r²SCAN+D3 run on SrAuSi3 (space group I4mm) finished: longitudinal sound velocity = 4.98 km/s, transverse acoustic velocity = 2.75 km/s, Θ_D = 340 K; vs observed: Debye temperature 410 K (BaNiSn3 type, polycrystal, calorimetric, specific heat)
r²SCAN0 run on YB6 (space group Pm-3m) finished: ΔH_f = -0.5 eV atom⁻¹
r²SCAN0 run on monoclinic KYbW2O8 finished: ΔH_f = -2.7 eV atom⁻¹
HSE06 run on Hg3Se2Br2 (space group C2/m) finished: ΔH_f = -0.5 eV atom⁻¹
HSEsol run on cotunnite-type SnCl2 finished: calculated energy band gap = 3.8 eV; vs observed: band gap 3.9 eV (300 K, diffuse reflectance)
r2SCAN run on TiMn2 (space group P63/mmc) finished: unit-cell edge length a = 4.993 Å, lattice parameter c = 7.914 Å; vs observed: a = 4.831, c = 7.939 Å (MgZn2 type, X-ray diffraction)
SCAN run on NaVSi2O6 (space group C2/c) finished: unit-cell edge length a = 9.632 Å, b = 8.684 Å, lattice parameter c = 5.287 Å, angle between the a and c axes = 106.65 deg; vs observed: a = 9.634, b = 8.741, c = 5.296 Å (on the paper's own axes)
r²SCAN+rVV10 run on monoclinic perovskite BiMnO3 (space group C2/c) finished: Mn spin moment = 3.79 Bohr magnetons; vs observed: BiMnO3 (monoclinic perovskite, C2): ordered moment 3.2 μB (for Mn, 20 K, neutron powder diffraction)